| compound | symmetry | case | functional | remark | result | experiment |
|---|---|---|---|---|---|---|
| Ba2PtNiS6 | Fm-3m | at 3 GPa | DFT-LDA | - | N(E) within ~0.2 eV of E_F 1.121 states/eV per atom | - |
| trigonal Hf2ZrSn2Te10 | P-3m1 | - | optB88-vdW | - | N(E) within ~0.4 eV of E_F 0.348 states/eV per atom | - |
| rhombohedral Ge6PbSe8 | R-3 | - | rev-vdW-DF2 | - | atomic volume 25.9 A^3/atom | - |
| C14H12Ag2F6N4S4 | P-1 | - | DFT-LDA | - | average electron effective mass 2.23 m0 | - |
| monoclinic IrCo4Ni3 | C2/m | - | GGA-PBEsol | - | ΔH_f 0.04 eV atom⁻¹ | - |
| monoclinic C14H10N2 | P2_1/c | at 1 GPa | B3PW91 | - | calculated minimum vertical band gap 3.775 eV | - |
| FePd | Pm-3m | - | vdW-DF-cx | not the ground state | N(E) within ~0.2 eV of E_F 1.479 states/eV per atom; average band velocity magnitude at E_F 2.770 10⁵ m/s; spin polarization ratio near the Fermi energy -84.68 %; elastic stiffness coefficient c11 126.7 GPa; elastic stiffness coefficient c12 204.1 GPa; elastic stiffness coefficient c44 80.47 GPa | - |
| monoclinic In6S7 (hexaindium heptasulfide) | P2_1/m | +1.5% biaxial strain in the (001) plane | HSE06 hybrid DFT | - | calculated bandgap 0.93 eV | unstrained In6S7 (P21/m): band gap = 0.75 eV (intrinsic dark conductivity) |
| C4Cl4S3 | P-1 | - | HISS+SOC | - | calculated minimum vertical band gap 3.621 eV | - |
| rhombohedral TiNb2Ir4Al | R-3m | - | MS-PBEl | - | calculated bandgap 0.00 eV | - |
| Li2HgSiSe3Te | P1 | P1 order with 50% unlike pairs | MACE-MPA-0 (machine-learned potential) | - | B_0 27 GPa | - |
| W3Si2 | P4/mbm | -2% biaxial strain in the (001) plane | GGA-PBEsol | - | N(E) within ~0.2 eV of E_F 0.504 states/eV per atom; mean biaxial stress (tension positive) -6.871 GPa | - |